DFT results

formula & space group & system & functional & result & lab value \\
\hline
cubic Cu$_7$Al & Fm$\bar{3}$m & neutral vacancy on the Cu sublattice, μ_Cu at the Cu-rich limit & r²SCAN & energy of formation 1.03 eV & - \\
Zn4V2O9 & P21 & - & HSE06 & formation energy from the elements -1.96 eV per atom & - \\
Na2ZnH2Te & Cmc21 & - & r2SCAN+rVV10 & theoretical lowest direct bandgap 2.55 eV & - \\
rhombohedral Zn$_6$Ti$_{13}$O$_{32}$ & R3 & - & HSE06 & mean atomic volume 11.6 Å^3/atom & - \\
Cu2Mg7Ti9N18 & C2/m & - & r²SCAN & formation energy from the elements -1.34 eV per atom & - \\
monoclinic Mg$_4$CdO$_5$ & P2$_1$/m & - & r2SCANh & mean atomic volume 11.9 Å^3/atom & - \\
tetragonal MgSiB$_2$ & P4$_2$/mmc & - & r²SCAN & bulk modulus B 126 GPa & - \\
monoclinic Na$_2$LaAcO$_2$N$_2$H$_2$ & C2/m & - & r²SCAN & mean atomic volume 14.7 Å^3/atom & - \\
monoclinic Zn$_2$(NH$_2$)F$_3$(1 0 1) surface & P2$_1$ & - & r²SCAN & E$_{surf}$ 0.40 J m⁻² & - \\
cubic Gd$_2$Sn$_2$O$_7$ & Fd$\bar{3}$m & - & r²SCAN & bulk modulus B 184 GPa & bulk modulus = 193 GPa (polycrystal, ultrasonic resonance) \\
hexagonal Sc$_2$B$_3$C$_3$ & P6$_3$/mcm & - & r²SCAN & formation energy from the elements -0.52 eV per atom & - \\
monoclinic Ag$_3$Ru$_2$Sb(SO$_4$)$_6$ & C2 & - & r2SCAN+U & mass density 4.25 g/cm^3; energy above the convex hull of competing phases -20 meV per atom & - \\